Simulation summary

We ran PET-OMat-S (machine-learned potential) on Sn2Si4GeC in Pm (at 3 GPa) and found that its atomic volume is 20.5 Å^3/atom.

We ran LDA on Ir₂GeB₂ in I4/mmm and found that its atomic volume is 11.5 Å^3/atom.

When VHfCN in R3m (uniaxial strain ε = -0.75% along [11̄00]) is calculated with r2SCAN, the mean ε_trans is 0.170 %.

When Na₂Al₂As₃ in P2₁/c is calculated with HISS, the computed lowest direct band-gap energy E_dir is 2.186 eV.

When orthorhombic tridymite (SiO2) in C2221 (+3.6% shear strain between [001] and [100]) is calculated with r2SCAN (remark: doubtful), the m_h* (harmonic average over directions) is 3.058 m0.

Measurements on UPS (P4/nmm) find a volume of 19.34 Å³/atom (diffraction). When UPS in P4/nmm is calculated with r2SCAN, the atomic volume is 20.0 Å^3/atom.

We ran r2SCAN on Hg₃Zn₄Te₇ in R3m (-4.5% biaxial strain in (0001), no Poisson relaxation) and found that its computed bandgap is 0.38 eV.

When Hf₂Ni₂Au in P4/mbm (biaxially strained by -1% in the (100) plane) is calculated with HSE06, the atomic volume is 15.7 Å^3/atom.

We ran WC on CdInSbS in R3m and found that its computed bandgap is 0.00 eV.

We ran PBEsol on Sc2TiO in P63/mmc (on the lattice of Sc2ZrO) and found that its mean density of states in a window of roughly ±0.2 eV centred on E_F is 0.990 states/eV per atom.

We ran SevenNet-0 (machine-learned potential) on Sn₂Cd₃SeTe₄ in I4mm and found that its ΔH_f is -0.34 eV/atom.

When VPt₂S₆ in R3̄ (spin-unpolarized) is calculated with mBEEF, the mean density of states in a window of roughly ±0.4 eV centred on E_F is 0.758 states/eV per atom.

When BaSr2Zn3O6 in C2 is calculated with rigid-ion Morse (force field), the lowest zone-center optical phonon frequency (negative if imaginary) is 73.95 1/cm.

When HfTe₂ in P6₃mc (biaxially strained by +1.6% in the (0001) plane) is calculated with WC, the computed bandgap is 0.00 eV.

We ran r2SCAN on Pb3SSe2 in C2/c and found that its computed bandgap is 0.68 eV.

When LiGaC in P63/mmc is calculated with PET-OMAD-S (machine-learned potential), the lowest zone-center optical phonon frequency (negative if imaginary) is 74.63 1/cm.

We ran r2SCAN on MnFeRhGe in F4̄3m and found that its magnetic moment is 1.05 μ_B/atom.

As measured, unstrained Cu2CdSiS4 (orthorhombic, Pmn21) has a band gap of 2.45 eV. We ran HSE06 on Cu2CdSiS4 in Pmn21 (+0.75% biaxial strain in the (010) plane) and found that its computed lowest direct band-gap energy E_dir is 2.311 eV, its elastic strain energy is 0.783 meV atom⁻¹ and its average in-plane normal stress (+ tensile, − compressive) is 0.969 GPa.

When HgCN₂ in P2₁/c (under 8 GPa) is calculated with optB88-vdW, the computed lowest direct band-gap energy E_dir is 1.925 eV.

We ran PBEsol on Ga3Al2N3Sb2 in Cm and found that its ΔH_f is -0.33 eV/atom.

When Ag7AuAl2Sb in Cm is calculated with MACE-MPA-0 (machine-learned potential), the atomic volume is 18.2 Å^3/atom.

In experiments on AgAlTe2 (I-42d), the volume is 29.31 Å³/atom (diffraction). We ran HSE06 on chalcopyrite AgAlTe₂ and found that its atomic volume is 30.8 Å^3/atom.

We ran r2SCAN on KYbBr₃ in Pm3̄m (biaxially strained by +1.5% in the (111) plane) (remark: doubtful: two programs disagree under PBEsol) and found that its elastic strain energy is 1.581 meV atom⁻¹.

We ran mBEEF on ordered Ta₀.₅Nb₀.₅NiSi in Pmn2₁ (under 16 GPa) and found that its mean density of states in a window of roughly ±0.4 eV centred on E_F is 0.531 states/eV per atom.